| crystal | space group | system | functional | remark | result | expt. |
|---|---|---|---|---|---|---|
| zirconium germanate | P4/nbm, no. 125 | - | LAK | - | calculated direct gap E$_g$,dir 4.195 eV | - |
| CrTiHfN$_3$ | Imm2, no. 44 | -1% equibiaxial strain in (001) | DFT-PBEsol | - | D(E) averaged from about 0.2 eV below to about 0.2 eV above E$_F$ 0.345 states/eV per atom; spin polarization ratio near the Fermi energy -17.83 %; maximum local spin moment 1.883 μ_B; strain energy E$_s$ 3.356 meV atom⁻¹; avg. in-plane stress (+ = tension) -5.381 GPa | - |
| Ga$_3$P$_2$As | Cm, no. 8 | - | DFT (LDA) | doubtful: it includes the strain energy of another functional's geometry | E$_{form}$ -0.35 eV/atom | - |
| MoMn$_2$Si | Fm$\bar{3}$m, no. 225 | - | DFT-PBEsol | without LO-TO splitting | highest optical phonon frequency at Γ 338 cm-1 | - |
| Al$_4$HfTiO$_{10}$ | Amm2, no. 38 | +1.2% equibiaxial strain in (001) | DFT-r2SCAN | - | cell parameter a 10.03 Å; b-axis length 3.653 Å; lattice constant c 9.360 Å; density 4.786 g/cc; mean nearest-neighbour (NN) spacing 1.869 Å; shortest O–neighbor distance in the first coordination shell 1.800 Å | - |
| ordered Sn$_{0.25}$Ge$_{0.75}$Se | Cm, no. 8 | - | PBE0 | doubtful: the step to a band edge, which was taken from another method's bands, may not hold here | calculated direct gap E$_g$,dir 0.745 eV | - |
| CoHfO$_3$ | R$\bar{3}$, no. 148 | - | PET-OMat-S (machine-learned potential) | - | bulk modulus K 151 GPa | - |
| ordered GaP$_{0.2}$As$_{0.8}$ | R3m, no. 160 | - | DFT-r2SCAN | - | E$_{form}$ -0.46 eV/atom | - |
| ordered Cd$_{0.5}$Zn$_{0.5}$Se | I$\bar{4}$2d, no. 122 | - | DFT (LDA) | - | second-order elastic constant C$_{33}$ 77.30 GPa; second-order elastic constant C$_{44}$ 29.16 GPa; Poisson's ratio ν$_H$ in the Hill approximation 0.348; polycrystalline longitudinal sound velocity 4.026 km/s; transverse sound velocity v$_t$ of the polycrystalline aggregate 1.945 km/s; Debye temperature from elastic wave velocities 222.9 K | - |
| AuAlSeTe | R3m, no. 160 | - | SevenNet-0 (machine-learned potential) | - | E$_{form}$ -0.38 eV/atom | - |
| Co$_3$Ge$_2$ | P$\bar{6}$m2, no. 187 | -0.75% [0001] uniaxial strain | DFT-PBEsol | - | cell parameter a 3.889 Å; lattice constant c 4.767 Å; density 8.564 g/cc; mean nearest-neighbour (NN) spacing 2.300 Å; shortest Co–neighbor distance in the first coordination shell 2.246 Å; distance from cobalt to the furthest atom in its first coordination sphere 2.559 Å | - |
| Si$_2$GeO$_6$ | C222, no. 21 | +2% equibiaxial strain in (001) | HSE06@PBE | - | calculated direct gap E$_g$,dir 6.417 eV | - |
| TaNbO4 | P21/c | - | LAK | doubtful: it includes the strain energy of another functional's geometry | E$_{form}$ -2.88 eV/atom | - |
| Ga$_6$AlSb$_2$As$_5$ | Cm, no. 8 | - | PET-OMAD-S (machine-learned potential) | - | lowest optical-branch frequency at the BZ center (negative for an imaginary mode) 49.52 cm-1 | - |
| MgCdZn$_2$O$_4$ | Pm, no. 6 | - | vdW-DF-C09 | - | E$_{form}$ -1.85 eV/atom | - |
| stannite-type copper zinc germanium sulfide | - | - | DFT-PBEsol | - | electron effective mass m* 0.11 m0 | - |
| AgCuAl | P3m1, no. 156 | external pressure of 3 GPa | MS2 | - | D(E) averaged from about 0.2 eV below to about 0.2 eV above E$_F$ 0.299 states/eV per atom; mean magnitude of the group velocity on the Fermi surface 9.272 10⁵ m/s | - |
| HfSiC2 | P-4m2 | - | PET-OMat-S (machine-learned potential) | - | Hill shear modulus 27.50 GPa; polycrystalline Young's modulus (Hill) 78.24 GPa; second-order elastic constant C$_{11}$ 307.0 GPa; second-order elastic constant C$_{12}$ 58.60 GPa; second-order elastic constant C$_{13}$ 126.8 GPa; second-order elastic constant C$_{33}$ 280.7 GPa | - |
| lanthanum copper oxyselenide | P4/nmm, no. 129 | ε$_{biax}$ = -2.4% in the (001) plane, all other strains zero | DFT-PBEsol | - | lowest optical-branch frequency at the BZ center (negative for an imaginary mode) 71.19 cm-1; direction-averaged optical dielectric constant 8.461; directionally averaged long-wavelength refractive index 2.909 | - |
| TiTa | Cmmm | +1.5% uniaxial strain along [100] | DFT-PBEsol | - | V/N 17.1 Å³/atom | - |
| defect chalcopyrite cadmium gallium telluride | - | -0.75% [001] uniaxial strain | HSE06@PBE | - | calculated direct gap E$_g$,dir 1.681 eV | - |
| ordered In$_{0.75}$Ga$_{0.25}$N | P3m1, no. 156 | -0.5% equibiaxial strain in (0001) | PET-OMat-S (machine-learned potential) | - | strain energy E$_s$ 0.579 meV atom⁻¹; avg. in-plane stress (+ = tension) -1.246 GPa | - |
| SbNbO4 | Pnna | - | TPSS | - | calculated direct gap E$_g$,dir 2.772 eV | SbNbO4 (Pna21): band gap 3.1 eV (powder, diffuse reflectance) |
| Mn$_3$Fe$_3$Ni$_2$ | P4mm, no. 99 | - | SevenNet-0 (machine-learned potential) | - | E$_{form}$ 0.03 eV/atom | - |